- trigonal AlBNP (space group P3m1), (0001) plane strained biaxially by -3%, remaining dimensions unchanged: PBEsol (remark: without LO-TO splitting) top optical phonon 901 cm-1
- SnWS5 (space group I4mm): PBE (remark: without LO-TO splitting) top optical phonon 534 cm-1
- orthorhombic ordered In₀.₅Al₀.₅As₀.₅P₀.₅ (space group Pmm2): LDA (remark: without LO-TO splitting) top optical phonon 407 cm-1
- CuPt-ordered GaP₀.₅As₀.₅: PET-MAD-S 1.6 (machine-learned potential) (remark: without LO-TO splitting) top optical phonon 342 cm-1
- tetragonal Nb₂O₆RbSc (space group I-42m): MACE-MPA-0 (machine-learned potential) (remark: without LO-TO splitting) top optical phonon 634 cm-1
- hexagonal BaSi₂ (space group P6/mmm): PBEsol (remark: without LO-TO splitting) top optical phonon 438 cm-1; vs experiment: BaSi2 (orthorhombic, Pnma): highest zone-centre phonon 486 cm⁻¹ (film, Raman microscopy)
- SnSiGe2 (space group P-4m2), -3% uniaxial strain along [100], other dimensions held: PET-MAD-S 1.6 (machine-learned potential) (remark: without LO-TO splitting) top optical phonon 387 cm-1
- C40 CrSi₂, under 4.5 GPa: LDA (remark: without LO-TO splitting) top optical phonon 502 cm-1; vs experiment: CrSi2 (P6422) at ambient pressure: highest zone-centre phonon 456 cm⁻¹ (single crystal, 295 K, circularly polarised Raman)
- tetragonal Ba₂FeO₆V (space group P4/mmm): CHGNet 0.3.0 (machine-learned potential) (remark: without LO-TO splitting) top optical phonon 577 cm-1
- trigonal AsIn₃P₂ (space group P3m1): SevenNet-l3i5 (machine-learned potential) (remark: without LO-TO splitting) top optical phonon 327 cm-1
- orthorhombic O₄TiW (space group Cmmm): PET-MAD-S 1.6 (machine-learned potential) (remark: without LO-TO splitting) top optical phonon 694 cm-1
- rhombohedral B₆P (space group R-3m): PET-OMat-S (machine-learned potential) (remark: without LO-TO splitting) top optical phonon 1034 cm-1
- trigonal N₃Sc₂Y (space group P-3m1), -2% axial strain in the [0001] direction: PBEsol (remark: without LO-TO splitting) top optical phonon 619 cm-1
- MgGeN2 (space group P3m1), at 2 GPa: PET-OMat-S (machine-learned potential) (remark: without LO-TO splitting) top optical phonon 796 cm-1
- orthorhombic GeHfO₄ (space group Cmmm): SevenNet-0 (machine-learned potential) (remark: without LO-TO splitting) top optical phonon 767 cm-1
- monoclinic HgPtSe₂ (space group C2/m): PET-MAD-S 1.6 (machine-learned potential) (remark: doubtful: it relaxed to a cell whose proportions differ from the given one's by over 8%; without LO-TO splitting) top optical phonon 226 cm-1
- InBCO, sheet: PW91 (remark: without LO-TO splitting) top optical phonon 808 cm-1
- SbI3, sheet: r2SCAN (remark: without LO-TO splitting) top optical phonon 179 cm-1
- CaF2-type CoSi₂, -3% axial strain in the [110] direction: GFN1-xTB (tight binding) (remark: without LO-TO splitting) top optical phonon 345 cm-1
- cubic CrCsLiO₄ (space group F-43m): AM05 (remark: without LO-TO splitting) top optical phonon 950 cm-1
- Cd2AsCl (space group P3m1), +1% uniaxial strain along [0001]: PBEsol (remark: without LO-TO splitting) top optical phonon 215 cm-1
- cubic CaF₂ (space group Fm-3m), -1% axial strain in the [001] direction: PBE (remark: without LO-TO splitting) top optical phonon 317 cm-1; vs experiment: unstrained CaF2 (fluorite, Fm-3m): highest zone-centre phonon 320 cm⁻¹ (Raman spectroscopy)
- hexagonal Si₂TaTi (space group P-6m2): MACE-MPA-0 (machine-learned potential) (remark: without LO-TO splitting) top optical phonon 233 cm-1
- rock salt NZr: PBE (remark: without LO-TO splitting) top optical phonon 478 cm-1
- MoSSe, free-standing 2D crystal, in-plane strain: +4.8%, biaxial: PBEsol (remark: without LO-TO splitting) top optical phonon 416 cm-1
- trigonal Ga₂Ge₂S₅ (space group P-3m1): LDA (remark: without LO-TO splitting) top optical phonon 324 cm-1
- hexagonal close-packed Re, (11-20) biaxial strain, ε = +3%: r2SCAN (remark: without LO-TO splitting) top optical phonon 110 cm-1
- trigonal ordered AlTe₀.₂₅Se₀.₅S₀.₂₅ (space group P3m1): PET-MAD-S 1.6+D3(BJ) (machine-learned potential) (remark: without LO-TO splitting) top optical phonon 450 cm-1
- cubic AlNi₃ (space group Fm-3m): MACE-MPA-0 (machine-learned potential) (remark: without LO-TO splitting) top optical phonon 301 cm-1
- orthorhombic O₉Pb₂SrTi₃ (space group Amm2): SevenNet-0 (machine-learned potential) (remark: without LO-TO splitting) top optical phonon 766 cm-1
- tetragonal SiTa₂ (space group I4/mcm), (100) biaxial strain, ε = +1%: LDA (remark: without LO-TO splitting) top optical phonon 426 cm-1
- perovskite-type BLaRh₃: PBEsol (remark: without LO-TO splitting) top optical phonon 487 cm-1